Calculated properties

Measurements on CTi (Fm-3m) find a mean surface energy of 1.19 J/m² (polycrystal). Calculations on a (001)-oriented B1 CTi surface (film 8.6 angstroms in thickness) with DFT (PBEsol) yield a surface energy of 1.91 J/m².
Calculations on dhcp Al (P63/mmc) with DFT (PBEsol) (remark: doubtful) yield a DOS within ~0.4 eV of E_F of 0.444 states/eV per atom.
Calculations on a Sn_Ga center in a sheet of ClGaTe (1 of 12 replaced) with HSE06@PBE yield an ionization energy of 5.78 eV.
With revPBE, we obtain for a (010)-oriented Ge2MoTi surface (P-6m2, No. 187) (film 9.1 angstroms in thickness) an E_vac − E_F of 3.84 eV.
With DFT-LDA, we obtain for Bi substituting for S in MoSSe (P63mc) (1 in 8) (remark: doubtful) a total spin moment per cell of 0.001 μ_B and a largest atomic spin magnetic moment of 0.000 μ_B.
Calculations on Hf2O8TiZr (Pmm2, No. 25) with HSE06 hybrid DFT yield a calculated energy band gap of 4.93 eV.
Calculations on a V_Hf× center (site 2 of 2) in ordered Hf0.75Zr0.25O2 (Pmm2, No. 25) (calculated in a cell of 24 atoms) with DFT (PBEsol) yield a largest atomic spin magnetic moment of 0.605 μ_B.
Calculations on a (10-10)-oriented wurtzite BP surface (film 11.1 angstroms in thickness) with DFT-LDA (remark: doubtful: it includes the strain energy of another functional's geometry) yield a surface energy of 1.74 J/m².
Calculations on C10Si8SnTi (R3m, No. 160) with DFT (PBEsol) (remark: doubtful) yield a Voigt–Reuss–Hill shear modulus of 128.5 GPa, a Young's modulus (Voigt–Reuss–Hill average) of 318.4 GPa, a second-order elastic constant C11 of 421.4 GPa, a second-order elastic constant C12 of 110.3 GPa, a second-order elastic constant C13 of 73.07 GPa and a second-order elastic constant C33 of 473.1 GPa.
With DFT (PBE), we obtain for a (100)-oriented monoclinic CoGe surface (film 17.0 angstroms in thickness) a DOS within ~0.2 eV of E_F of 0.668 states/eV per atom.
With DFT (PBE), we obtain for a (010)-oriented ordered In0.6Ga0.4As surface (Cm, No. 8) (film 4.2 angstroms in thickness) a conduction band minimum below the vacuum level of 3.66 eV.
When Nb (Im-3m) is measured, the bulk modulus is 168 GPa (bcc). With r2SCAN meta-GGA, we obtain for bcc Nb a bulk modulus B of 175 GPa.
Calculations on a V_S× center (site 3 of 8) in MoNbS8W2 (P3m1, No. 156) (relative to the pure elements, supercell of 36 atoms) with PET-OMat-S (machine-learned potential) (remark: doubtful: it includes the strain energy of another functional's geometry) yield a ΔE_f of 2.07 eV.
Experimentally, Se (grey, P3121) has a density of 4810 kg/m³. Calculations on simple cubic Se (Pm-3m) with DFT-LDA yield a cell length a of 2.765 Å, a mass density of 6.201 g/cc, an average nearest-neighbor distance of 2.765 Å and a Se–neighbour distance averaged over the 6 closest atoms of 2.765 Å.
Experiment gives Si0.5Ge0.5 (alloy, amorphous) an optical gap of 1.43 eV (film, hydrogenated a-Si,Ge:H, about 50 at.% Ge, magnetron sputtered, Tauc plot). Calculations on SiGe (P3m1) with HSE06 hybrid DFT yield a calculated widest band gap in the vicinity of the Fermi level of 1.211 eV and a calculated occupied-unoccupied gap of 1.211 eV.
With DFT (PBE), we obtain for ordered CuCl0.5I0.5 (Pmc21, No. 26) a bulk modulus B of 45 GPa.
With SevenNet-0 (machine-learned potential), we obtain for a (100)-oriented BiCuOSe surface (P4/nmm, No. 129) (film 9.7 angstroms in thickness) a surface energy of 0.37 J/m².
With DFT (PBEsol), we obtain for a (010)-oriented GaInN4Sc2 surface (P21/m, No. 11) (film 4.7 angstroms in thickness) a surface energy of 2.27 J/m².
As measured, TiO2 (I41/amd) has a volume of 11.37 Å³/atom (298 K, diffraction). Calculations on anatase TiO2 (I41/amd) with Buckingham (force field) yield a cell volume per atom of 11.3 A^3/atom.
Calculations on high quartz (O2Si) with DFT-LDA (remark: doubtful) yield a hole effective mass m_h* harmonically averaged over directions of 2.914 mₑ.
Calculations on Cl2ILi3 (I4/mmm, No. 139) with LAK yield an electron band mass of 0.50 mₑ.
With HSEsol, we obtain for a Bi_Ge center in C2GeSi4Sn (Pm, No. 6) (1 of 4 replaced) (remark: doubtful: the k-mesh, or the interpolation on it, may be too coarse) a calculated occupied-unoccupied gap of 0.000 eV, a total spin moment per cell of 0.253 μ_B and a largest atomic spin magnetic moment of 0.056 μ_B.
With DFT (PBE), we obtain for a Li_Pd center (9-fold site) in AlPdY (P31m, No. 157) (1 of 9 replaced) (remark: doubtful: it includes the strain energy of another functional's geometry) an energy of substitution of 2.05 eV.
In experiments on Ga0.25Al0.75N (alloy, wurtzite, P63mc), the band gap is 5.25 eV (film, 300 K, deep-UV photoluminescence). With PBE0@PBE, we obtain for a (11-20)-oriented ordered Ga0.25Al0.75N surface (P3m1, No. 156) (film 7.8 angstroms in thickness) a calculated smallest valence-to-conduction band gap at the same k-point of 4.394 eV.